Simulation summary

Calculations on In2GaSb3 (P3m1) (+1.5% biaxial strain in the (10-10) plane) with DFT (PBEsol) yield a computed E_gap of 0.00 eV.

With hybrid DFT (HSE06), we obtain for ZnO (P4/mmm) (-1.2% biaxial strain in the (001) plane) (remark: doubtful: the step to a band edge, which was taken from another method's bands, may not hold here) a computed E_gap of 1.24 eV. Experiment gives unstrained ZnO (wurtzite, P63mc) a band gap of 3.37 eV.

Calculations on Sb3Ga2P4As (R3m) with LAK yield a computed E_gap of 0.00 eV.

Calculations on Mo4S3Se4Te (P3m1) with rev-vdW-DF2 yield a computed E_gap of 0.44 eV.

With hybrid DFT (HSE06), we obtain for monoclinic hafnium oxide (P2_1/c) a computed E_gap of 5.58 eV. In the lab, it shows a band gap of 5.8 eV (monoclinic).

Calculations on antifluorite Be2Si (+1% biaxial strain in (001), no Poisson relaxation) with RPBE+D3 yield a computed E_gap of 0.00 eV.

With DFT (PBE), we obtain for LiPF6 (R-3) (+1% biaxial strain in the (0001) plane) a computed E_gap of 7.57 eV.

With DFT (PBEsol), we obtain for lanthanum lutetium oxide (P3m1) ((0001) biaxial strain, ε = -1.6%) a computed E_gap of 4.14 eV. When LaLuO3 (Pnma) is measured, the optical gap is 5.6 eV (at an unstated temperature, on a single crystal).

Calculations on Co2Pt2PbGe (P-6m2) with DFT (PBEsol) yield a computed E_gap of 0.00 eV.

With hybrid DFT (HSE06), we obtain for CsCl-type cesium bromide (Pm-3m) a computed E_gap of 5.69 eV. When it is measured, the band gap is 7.3 eV.

With PBE0@PBE, we obtain for ZrSnCa2O6 (Fm-3m) (under 5 GPa pressure) a computed E_gap of 6.41 eV.

Calculations on PtCo2Fe3 (P4/mmm) ((001) biaxial strain, ε = -0.75%) with DFT (PBEsol) yield a computed E_gap of 0.00 eV.